First-principles data

Task: estimate the PBE+D3(BJ) result for monoclinic W₃MoS₃Se₅ in #8 (+1.6% (100) biaxial strain, out-of-plane dimension fixed).
Answer: E(ε) − E(0) 7.244 meV atom⁻¹ and mean biaxial stress (tension positive) 3.851 GPa

Task: estimate the DFT-LDA result for diamond-cubic Ge in #227.
Answer: mean atomic volume 22.6 A^3/atom
In experiments on it, the volume is 22.63 Å³/atom (298 K, diffraction).

Task: estimate the DFT (PBE) result for Sr2RuSnO6 in P4/mmm (at 8 GPa) (remark: not the ground state).
Answer: mean atomic volume 12.6 A^3/atom

Task: estimate the DFT (PBE) result for cubic Ni₃HgC (nickel mercury carbide) in #221 (remark: without LO-TO splitting).
Answer: highest phonon wavenumber at q = 0 (without LO–TO splitting) 481 cm^-1

Q: What does PBE+U give for RbCr2Mn2O8 in C2/m?
A: The total magnetic moment per atom is 0.85 Bohr magnetons per atom.

Q: What does MACE-MPA-0 (machine-learned potential) give for orthorhombic ordered Sn₀.₅Si₀.₅O₂ in #65 (+0.75% (010) biaxial strain)?
A: The E(ε) − E(0) is 2.412 meV atom⁻¹ and the mean biaxial stress (tension positive) is 4.959 GPa.

Q: What does MACE-MPA-0 (machine-learned potential) give for tetragonal Fe₂Co₂PtNi₃ intermetallic in #99?
A: The mean atomic volume is 11.9 A^3/atom.

Task: estimate the DFT-LDA result for CdSn3S2Se2 in R-3m (-1% biaxial strain in the (0001) plane).
Answer: E(ε) − E(0) 1.551 meV atom⁻¹ and mean biaxial stress (tension positive) -0.853 GPa

Task: estimate the DFT (PBE) result for rhombohedral Mn₂Ir₄HgGe (manganese iridium mercury germanide) in #166 (+1.5% (0001) biaxial strain).
Answer: strain perpendicular to the (0001) plane -1.196 %

Task: estimate the MACE-MPA-0 (machine-learned potential) result for tetragonal NbVC (niobium vanadium carbide) in #129.
Answer: mean atomic volume 12.3 A^3/atom

Q: What does DFT (PBEsol) give for monoclinic SnGe₂Si₃N₈ in #12 (+3.6% [100] uniaxial strain)?
A: The calculated VBM–CBM gap is 0.95 eV.

Task: estimate the DFT (PBEsol) result for rhombohedral Hf₃N₂ (hafnium nitride) in #160 (+0.8% (10-10) biaxial strain).
Answer: N(E) within ~0.2 eV of E_F 0.559 states/eV per atom, E(ε) − E(0) 2.071 meV atom⁻¹ and mean biaxial stress (tension positive) 3.293 GPa